Sc₄Rh₃Cu [P4/mmm] by DFT-LDA => average DOS within approximately ±0.2 eV of the Fermi level 0.486 states/eV per atom
Nb₂C [P-3m1], +2.25% biaxial strain in (10-10), no Poisson relaxation by TM => average DOS within approximately ±0.2 eV of the Fermi level 0.413 states/eV per atom, ⟨vF⟩ 2.928 10⁵ m/s, ΔE vs. the undeformed cell 22.65 meV/atom, mean in-plane stress (negative in compression) 11.16 GPa
Sr₃PtAl₂InSn₂ [Amm2] by DFT (PBEsol) => average DOS within approximately ±0.2 eV of the Fermi level 0.410 states/eV per atom
Cu₂AuGaSe₄ [I-42m], -1% biaxial strain parallel to (100) by r2SCAN meta-GGA (remark: doubtful: the average over energy may be far from the value at the Fermi level itself, and can even change the other way) => average DOS within approximately ±0.2 eV of the Fermi level 0.607 states/eV per atom
Ti3CoPt2Si3 [P3m1], -1% biaxial strain in the (0001) plane by OFR2 => average DOS within approximately ±0.2 eV of the Fermi level 0.522 states/eV per atom
MgLa2FeSe6 [R-3] by HSE06 hybrid DFT => average DOS within approximately ±0.2 eV of the Fermi level 0.170 states/eV per atom, degree of spin polarisation around EF -8.51 %, maximum spin magnetic moment on a single atom 1.331 Bohr magnetons
La₄NbAs₂Te [P2/m], cell parameters taken from La₄SbAs₂Te by DFT (PBEsol) => average DOS within approximately ±0.2 eV of the Fermi level 1.253 states/eV per atom, shear modulus (VRH average) 23.41 GPa, VRH Young's modulus 60.92 GPa, νH 0.301, longitudinal sound speed in the polycrystalline material 3.626 km/s, vt (polycrystal) 1.934 km/s
PdPtCu₂O₄ [P2/m] by WC => average DOS within approximately ±0.2 eV of the Fermi level 0.751 states/eV per atom
Sr₂Pt₄Ga₃Al [P-4m2], uniaxially strained by -1% along [001] by MGGAC => average DOS within approximately ±0.2 eV of the Fermi level 0.519 states/eV per atom
Hf₂Ir₂Co₂InPb [P-4m2] by DFT (PBEsol) => average DOS within approximately ±0.2 eV of the Fermi level 0.681 states/eV per atom, degree of spin polarisation around EF -16.15 %, maximum spin magnetic moment on a single atom 1.213 Bohr magnetons
CsCl-type CoSi, uniaxially strained by +0.8% along [001] by rSCAN (remark: doubtful: the average over energy may be far from the value at the Fermi level itself, and can even change the other way) => average DOS within approximately ±0.2 eV of the Fermi level 0.520 states/eV per atom
Sr₂Zn₃Al [P-6m2], -2% biaxial strain parallel to (11-20) by DFT (PBEsol) => average DOS within approximately ±0.2 eV of the Fermi level 0.667 states/eV per atom, mean in-plane stress (negative in compression) -1.663 GPa
BaAg₂Pd [Cmcm], +0.8% biaxial strain parallel to (100) by vdW-DF-cx => average DOS within approximately ±0.2 eV of the Fermi level 0.361 states/eV per atom
MgTaCu₄ [F-43m] by DFT (PBEsol) => average DOS within approximately ±0.2 eV of the Fermi level 0.701 states/eV per atom
MnCoZn₂ [I4/mmm], P = 9 GPa by WC => average DOS within approximately ±0.2 eV of the Fermi level 0.570 states/eV per atom, ⟨vF⟩ 4.277 10⁵ m/s, degree of spin polarisation around EF -37.08 %, maximum spin magnetic moment on a single atom 3.030 Bohr magnetons
ZrNiSi₃ [P2/m] by HSE06 hybrid DFT => average DOS within approximately ±0.2 eV of the Fermi level 0.152 states/eV per atom
NbMoPt₆ [P4/mmm], -1.5% biaxial strain in (001), no Poisson relaxation by LDA (VWN) => average DOS within approximately ±0.2 eV of the Fermi level 1.426 states/eV per atom, maximum spin magnetic moment on a single atom 0.001 Bohr magnetons
MnAu₆Ag₂ [C2/m] by r2SCAN meta-GGA => average DOS within approximately ±0.2 eV of the Fermi level 0.271 states/eV per atom, degree of spin polarisation around EF 3.64 %, maximum spin magnetic moment on a single atom 4.408 Bohr magnetons
VSi₂ [I4/mmm] by r2SCAN meta-GGA => average DOS within approximately ±0.2 eV of the Fermi level 0.378 states/eV per atom, ⟨vF⟩ 5.417 10⁵ m/s, shear modulus (VRH average) 138.5 GPa, VRH Young's modulus 332.6 GPa, energy relative to the P6422 phase 74.18 meV/atom, νH 0.201; vs experiment: VSi2 (P6222): shear modulus = 147.9 GPa (single crystal, Hill average of measured single-crystal elastic constants), Young's modulus = 331 GPa, Poisson's ratio = 0.158 (single crystal, Hill average of measured single-crystal elastic constants)
Mn₂Rh₃Ge [P-3m1], P = 6 GPa by HSE06 hybrid DFT => average DOS within approximately ±0.2 eV of the Fermi level 0.178 states/eV per atom, degree of spin polarisation around EF 14.19 %, shear modulus (VRH average) 106.2 GPa, VRH Young's modulus 273.8 GPa, second-order elastic constant C11 361.0 GPa, second-order elastic constant C12 147.0 GPa
WRu₃CoSi₅ [P4mm], -2.4% biaxial strain parallel to (001) by r2SCAN meta-GGA => average DOS within approximately ±0.2 eV of the Fermi level 0.439 states/eV per atom, ΔE vs. the undeformed cell 20.71 meV/atom, mean in-plane stress (negative in compression) -11.85 GPa
wurtzite MnTe by DFT (PBEsol) (remark: not the ground state) => average DOS within approximately ±0.2 eV of the Fermi level 0.659 states/eV per atom, ⟨vF⟩ 1.334 10⁵ m/s, degree of spin polarisation around EF -72.00 %, maximum spin magnetic moment on a single atom 4.285 Bohr magnetons; vs experiment: MnTe (NiAs type, P63/mmc): ordered moment = 5 μB (for Mn)
Co₂B [I4/mcm], P = 5 GPa by HSE06 hybrid DFT => average DOS within approximately ±0.2 eV of the Fermi level 0.192 states/eV per atom, degree of spin polarisation around EF -22.41 %, maximum spin magnetic moment on a single atom 1.644 Bohr magnetons; vs experiment: Co2B (tetragonal I4/mcm) at ambient pressure: ordered moment = 0.76 μB (for Co, magnetization)
Hf₃Ge₂ [P4/mbm], strained +4.5% in shear between [001] and [110] by r2SCAN meta-GGA => average DOS within approximately ±0.2 eV of the Fermi level 0.612 states/eV per atom, ΔE vs. the undeformed cell 12.94 meV/atom, τ_shear 4.906 GPa